Calculated properties

Q: What does r2SCAN+rVV10 give for rhombohedral Ra2MgMoO6 (space group #166)?
A: The mean atomic volume is 14.2 A^3/atom.

Task: estimate the r²SCAN result for tetragonal PtCuZn (space group #107).
Answer: compression modulus 179 GPa

Task: estimate the r2SCAN+rVV10 result for orthorhombic U3ON2S3 (space group #59).
Answer: mass density 9.89 g/cm3, signed distance to the hull of all other phases (positive above) 4 meV per atom, cohesion energy 6.52 eV/atom and D(E_F) 0.22 per eV per atom

Measurements on Na0.5Bi0.5TiO3 (alloy, rhombohedral perovskite, R3c) find a density of 6.01 g/cm³ (ceramic, X-ray density, powder XRD Rietveld).
Task: estimate the r²SCAN result for rhombohedral NaBiTi2O6 (sodium bismuth titanate) (space group #146).
Answer: mass density 5.99 g/cm3, signed distance to the hull of all other phases (positive above) 12 meV per atom and cohesion energy 5.62 eV/atom

Q: What does r²SCAN give for cubic KLaCrOsO6 (space group #216)?
A: The mass density is 7.13 g/cm3 and the cohesion energy is 5.56 eV/atom.

Task: estimate the r2SCAN+rVV10 with independent particles and HSE06's gap result for HfSe2S (space group P21/m) (gap: HSE06, wavelength: 589, thickness: 500).
Answer: spread in the absorption edge across light polarizations 0.44 eV, linear absorption coefficient at a wavelength of 589 nm 5.85 per μm, maximum theoretical power conversion efficiency (PCE) of a solar absorber layer 500 nm thick 19.1 % and ε_∞ (IPA) 9.50

Q: What does r²SCAN give for hexagonal MoNiAs2 (space group #194) (spin polarisation off)?
A: The formation energy is -0.32 eV/atom.

Q: What does rev-vdW-DF2 give for K2SnGeF6 (space group R3)?
A: The mass density is 3.31 g/cm3 and the signed distance to the hull of all other phases (positive above) is 39 meV per atom.

Q: What does r²SCAN give for orthorhombic Ca2VSbO6 (space group #36)?
A: The mean atomic volume is 14.8 A^3/atom.

Q: What does HSEsol give for trigonal LiSrGeSe3 (space group #162)?
A: The net spin moment is 0.00 μB/atom.

Q: What does GGA-PBEsol give for orthorhombic CaRuRh2B2 (space group #65)?
A: The mass density is 7.96 g/cm3 and the D(E_F) is 0.42 per eV per atom.

Task: estimate the GGA-PBE result for orthorhombic KFe2F7 (space group #71).
Answer: theoretical bandgap energy 1.65 eV

When BaS (Fm-3m) is measured, the volume is 32.58 Å³/atom (diffraction).
Q: What does GGA-PBE give for rock-salt BaS (space group Fm-3m)?
A: The mean atomic volume is 33.2 A^3/atom.

Task: estimate the GGA-PBE result for orthorhombic CrB3O6 (space group #43).
Answer: mean atomic volume 8.6 A^3/atom

Measurements on Bi2S3 (Pnma) find a volume of 24.91 Å³/atom (diffraction).
Task: estimate the r2SCAN+rVV10 result for Bi2S3 (space group R-3m).
Answer: mean atomic volume 26.2 A^3/atom

Q: What does r²SCAN give for tetragonal K3AlH6 (potassium hexahydridoaluminate) (space group #139)?
A: The net spin moment is 0.00 μB/atom.

Q: What does r²SCAN give for orthorhombic K2P3 (space group #69)?
A: The mean atomic volume is 28.8 A^3/atom.

Task: estimate the GGA-PBE result for rhombohedral Ge3O3(BO3)2 (space group #155) (spin polarisation off).
Answer: theoretical bandgap energy 3.90 eV

Task: estimate the GGA-PBE result for rhombohedral FeHf(BO3)2 (space group #148).
Answer: net spin moment 0.00 μB/atom

Task: estimate the r²SCAN result for hexagonal CsMnAu4 (space group #187).
Answer: net spin moment 0.73 μB/atom

Q: What does r²SCAN give for tetragonal Ba2ZrO3F2 (space group #129)?
A: The mean atomic volume is 16.2 A^3/atom.

Q: What does GGA-PBE give for trigonal ZnSO4 (zinc sulfate) (space group #152)?
A: The net spin moment is 0.00 μB/atom.

Task: estimate the r²SCAN result for trigonal Al3BO6 (space group #157).
Answer: mean atomic volume 9.3 A^3/atom

Task: estimate the r²SCAN result for monoclinic Cs2Cu4ClF11 (space group #4).
Answer: theoretical min. direct gap 0.41 eV

When BiOF (P4/nmm) is measured, the volume is 14.66 Å³/atom (diffraction).
Task: estimate the GGA-PBE result for tetragonal BiOF (bismuth oxyfluoride) (space group #107).
Answer: mean atomic volume 16.3 A^3/atom

Task: estimate the r2SCAN+U result for monoclinic Na5Mn3O8 (space group #5).
Answer: mean atomic volume 10.3 A^3/atom

Q: What does r²SCAN give for orthorhombic AlP2O5N (space group #42)?
A: The clamped-ion permittivity ε_∞ computed with the r2SCAN functional is 2.04.

Task: estimate the r2SCAN+U result for monoclinic KCoF4 (space group #12).
Answer: maximum local magnetic moment 3.07 Bohr magnetons, saturation magnetic polarisation J_s 0.00 T and energy by which FM order is favored over the best competing order -131.8 meV per magnetic atom

Task: estimate the r2SCANh result for tetragonal ordered SrZr0.5Ti0.5O3 (space group #87).
Answer: mean atomic volume 12.8 A^3/atom

Q: What does GGA-PBE give for rhombohedral Na3Cr2O4F (space group #160)?
A: The mean atomic volume is 10.8 A^3/atom.

Q: What does r²SCAN give for orthorhombic CaGa (space group #63)?
A: The formation energy is -0.54 eV/atom.

Q: What does r²SCAN give for orthorhombic Ni4Se5 (space group #20)?
A: The net spin moment is 0.00 μB/atom.